Calculated properties

r2SCAN meta-GGA predicts that ZnBeS2 (Pna21) has a bulk modulus of 87 GPa. In the lab, NbSe2 (P63/mmc) shows a volume of 21.44 Å³/atom (diffraction). r²SCAN+D4 predicts that 2H-niobium diselenide (P63/mmc) (spin polarization neglected) has a volume of 22 Å³ per atom. r2SCAN meta-GGA gives ordered NiGa0.75Al0.25 (Im-3m) a magnetic moment of 0.0 μB per atom. r2SCAN meta-GGA predicts that TbNiSi2 (terbium nickel silicide) (Cmcm) has a phonon-limited resistivity at 300 K along the best direction of 15.07 μΩ cm, a ratio of the highest to the lowest resistivity by direction of 1.98, a phonon-limited resistivity at 77 K by Ziman's formula in r2SCAN of 2.38 μΩ cm, a rise of the phonon-limited resistivity with temperature at 300 K in r2SCAN of 0.385 % per K, a Drude lifetime of the electrons at 300 K in r2SCAN of 11.4 fs and a plasma energy in r2SCAN of 4.80 eV. HSE06 hybrid DFT predicts that ordered MgSe0.75S0.25 (P-43m) has a theoretical band gap of 3.7 eV. r²SCAN+rVV10 predicts that the (10-11) surface of YIn11N12 (yttrium indium nitride) (P3m1) has a surface energy of 1.7 J/m². r2SCAN meta-GGA gives Lu5CN4 (P4/nmm) a shear modulus of 129 GPa and a Young's modulus of 311 GPa. r²SCAN+rVV10 gives TlLaSe2 (thallium lanthanum selenide) (R-3m) a bulk modulus of 41 GPa.